DFT results

Within r2SCAN+rVV10, the (111) surface of In2BiTe4 (I4/m) is found to have a surface energy of 0.34 J/m².

Within r2SCAN+U, Zn2CuAs2O6 (Pbam) (temperature: 300) (remark: without scattering by spins) is found to have a lattice thermal conductivity in its best direction at 300 K by the Boltzmann equation in r2SCAN+U of 1.87 W/(m K), a mean lattice thermal conductivity with one isotope of each element at 300 K by the Boltzmann equation in r2SCAN+U of 1.63 W/(m K), a lattice thermal conductivity along a at 300 K by the Boltzmann equation in r2SCAN+U of 1.40 W/(m K), a lattice thermal conductivity along b at 300 K by the Boltzmann equation in r2SCAN+U of 1.57 W/(m K) and a lattice thermal conductivity along c at 300 K by the Boltzmann equation in r2SCAN+U of 1.87 W/(m K).

The (101) surface of Cs9ScB4O12 (C2) was studied in r2SCAN meta-GGA (remark: perhaps lowered by a distortion), where its surface energy equals 0.24 J/m².

Within HSE06 hybrid DFT, Cu2Pb5Se6 (R-3m) is found to have a net magnetic moment of 0.00 μB per atom.

Within r2SCAN meta-GGA, ordered In2.5Ga0.5Pb2 (P4/m) is found to have a net magnetic moment of 0.00 μB per atom.

Within r2SCAN's bands fitted to HSE06's (with spin-orbit coupling), thallium indium selenide (R3m) (temperature: 300, bands: hse06, carriers: electrons, doping: 19) is found to have a band gap of the bands used, in HSE06 with spin-orbit coupling of 0.57 eV.

tellurium(II) iodide (Pnnm) was studied in r2SCAN meta-GGA, where its formation energy equals -0.05 eV per atom.

VMgO2 (R-3m) (temperature: 300) was studied in Boltzmann equation in PET-OMat, on a structure that the potential relaxed and DFT didn't, where its share of the lattice thermal conductivity that is tunnelling between modes at 300 K by the Boltzmann equation in a learned potential equals 0.85 %, its share of the heat-carrying phonons' scattering that is by four-phonon collisions at 300 K by the Boltzmann equation in a learned potential equals 13.3 %, its free path beyond which half of the heat is carried at 300 K by the Boltzmann equation in a learned potential equals 20.3 nm, its lattice thermal conductivity along a at 300 K by the Boltzmann equation in a learned potential equals 25.12 W/(m K), its lattice thermal conductivity along b at 300 K by the Boltzmann equation in a learned potential equals 25.12 W/(m K) and its lattice thermal conductivity along c at 300 K by the Boltzmann equation in a learned potential equals 19.33 W/(m K).

Within r2SCAN meta-GGA, Nb3TiO6 (P6322) (remark: the magnetic order is undecided) is found to have a net magnetic moment of 0.10 μB per atom.

α-PbO2-type magnesium dihydride was studied in HSE06 hybrid DFT, where its computed band gap equals 4.74 eV.

Within r2SCAN meta-GGA, GaZnBa (P-6m2) is found to have a density of 5.26 g/cm³, an energy above competing phases of 46 meV/atom, a cohesive energy of 2.49 eV/atom and a states at Fermi level of 0.71 per eV per atom.

Al7Ti (P4/mmm) was studied in r2SCAN meta-GGA, where its net magnetic moment equals 0.00 μB per atom.

Within Boltzmann equation in PET-MAD, on a structure that the potential relaxed and DFT didn't, ZnBe3Te4 (P-43m) (temperature: 300) is found to have a share of the lattice thermal conductivity that is tunnelling between modes at 300 K by the Boltzmann equation in a learned potential of 0.81 %, a share of the heat-carrying phonons' scattering that is by four-phonon collisions at 300 K by the Boltzmann equation in a learned potential of 8.4 %, a free path beyond which half of the heat is carried at 300 K by the Boltzmann equation in a learned potential of 203.1 nm, a lattice thermal conductivity along a at 300 K by the Boltzmann equation in a learned potential of 26.85 W/(m K), a lattice thermal conductivity along b at 300 K by the Boltzmann equation in a learned potential of 26.85 W/(m K) and a lattice thermal conductivity along c at 300 K by the Boltzmann equation in a learned potential of 26.85 W/(m K).

Within r2SCAN meta-GGA, YIn5O2 (P-3m1) is found to have a density of 6.39 g/cm³, a cohesive energy of 4.05 eV/atom and a states at Fermi level of 0.37 per eV per atom.

Within HSE06 with spin-orbit coupling where it matters, over all directions, Ga2HgSi6Se2 (R-3m) is found to have a mean electron effective mass of 0.35 electron masses.

Within r2SCAN0, sodium holmium tetrafluoride (I4/mcm) (remark: 4f moments left out) is found to have a net magnetic moment of 0.00 μB per atom.

In experiments on FeSi (Pm-3m), the bulk modulus is 225 GPa (powder, experimental equation of state to 67 GPa). CsCl-type iron monosilicide was studied in r2SCAN meta-GGA, where its bulk modulus equals 273 GPa.

Within r2SCAN meta-GGA, the (100) surface of KTlZnSiTe4 (I222) is found to have a surface energy of 0.19 J/m².

Within r2SCAN meta-GGA, the (105) surface of Ta5NbRe4 (P4/mmm) is found to have a work function of 4.79 eV.

Within r2SCAN meta-GGA, the (112) surface of gadolinium ferrite perovskite is found to have a surface energy of 1.25 J/m².

The (010) surface of Ru4ThSb2As10 (C2/m) was studied in r2SCAN meta-GGA (remark: may be polar), where its surface energy equals 1.04 J/m².

SrPbB2O6 (R-3) was studied in perturbation theory for phonon-assisted absorption (PBEsol, moved to r2SCAN's band edges), where its phonon-assisted absorption coefficient 0.2 eV above the gap at 300 K equals 1360.2 per cm and its phonon-assisted absorption coefficient 0.2 eV above the gap at 10 K equals 756.8 per cm.

Within r2SCAN+U, VCa2O3 (P-3m1) is found to have a volume of 12.3 Å³ per atom.

Ga4ZnON4 (P3m1) was studied in HSE06 with spin-orbit coupling where it matters, at 300 K, where its density-of-states mass of the electrons in HSE06 equals 0.30 mₑ.

The (110) surface of ordered Hf0.5Ti0.5Nb (F-43m) was studied in r2SCAN meta-GGA, where its surface energy equals 1.97 J/m².

CuPtO3 (C2/m) was studied in r2SCAN+U, where its largest atomic moment equals 0.69 μB, its magnetisation equals 0.00 T and its lead of parallel spins over the best other order equals -7 meV per magnetic atom.

Within r2SCAN meta-GGA, the (111) surface of IrSr2 (Fm-3m) is found to have a surface energy of 0.54 J/m².

Within r2SCAN+rVV10, Y9Ba2P8 (R-3m) (remark: the magnetic order is undecided) is found to have a largest atomic moment of 0.20 μB, a magnetisation of 0.01 T, a size of the spin polarisation at Fermi level of 24 % and a lead of parallel spins over the best other order of 0.0 meV per magnetic atom.

The (100) surface of BP7O10N6 (P1) was studied in r2SCAN meta-GGA, where its surface energy equals 1.27 J/m².

The (110) surface of BeTe (F-43m) was studied in r2SCAN+rVV10, where its ionization potential equals 5.48 eV.

Within r2SCAN+rVV10, RaTl4Se7 (Pc) (spin-restricted) is found to have a computed least direct gap of 0.72 eV.

Within r2SCAN+rVV10, NdPrTe2 (R3m) (remark: 4f levels left out) is found to have a computed band gap of 0.00 eV.